Compound  Symmetry  Case  observed  Theory  Remark  Result
CoO2H  #36  -  CoO2H (P63/mmc): volume = 7.77 Å³/atom (diffraction)  HSE06+D3  -  volume 7.7 A^3/atom
Bi2OCl2F2  #12  -  -  r2SCAN+rVV10  -  magnetization M 0.00 μB per atom
ordered AuBr0.25Cl0.75  #25  compare: mixture  -  GGA-PBEsol  -  volume V from the PBE functional revised for solids (PBEsol) 27.28 A^3/atom; E_f (PBEsol) -0.153 eV/atom
Pb3TlMg3Tm  #166  -  -  r²SCAN  4f levels left out  calculated bandgap energy 0.00 eV
FeB2O4  #148  -  -  r2SCAN+U  -  magnetization M 0.00 μB per atom
TiSnF8  Cmmm  -  -  r2SCAN+rVV10  -  volume 12.2 A^3/atom
Mn2LiAsO6  #146  element: Li  -  PBEsol+U+V (each end's U and V by linear response)  -  PBEsol+U+V mean deinsertion voltage from the starting composition to the Li-free host 4.53 V
NbNS4  #2  -  -  HSE  -  calculated smallest direct band-gap energy Eg,dir 1.70 eV
CrAlNaF6  #15  -  -  r2SCAN+U  the magnetic order is undecided  magnetization M 0.44 μB per atom
Cs2GeI2Br4  #123  -  -  HSEsol  -  magnetization M 0.00 μB per atom
SrMnP2  Amm2  -  -  r²SCAN  -  mass per unit volume 3.94 g/cc; cohesion energy 3.93 eV/atom
VMoCl4F2  C2/m  -  -  r2SCAN+U  -  volume 21.6 A^3/atom
RuLuO4  #18  -  -  r²SCAN  -  mass per unit volume 7.87 g/cc; energy above the convex hull of competing phases 97 meV atom⁻¹; cohesion energy 5.84 eV/atom
Mg4CoO5  I4/m  -  -  r²SCAN  -  volume 9.3 A^3/atom
NiKH3  #221  -  -  r²SCAN  -  mass per unit volume 3.43 g/cc; energy above the convex hull of competing phases 145 meV atom⁻¹; cohesion energy 2.61 eV/atom
Zr4EuS5  #166  -  -  r²SCAN  -  compression modulus 103 GPa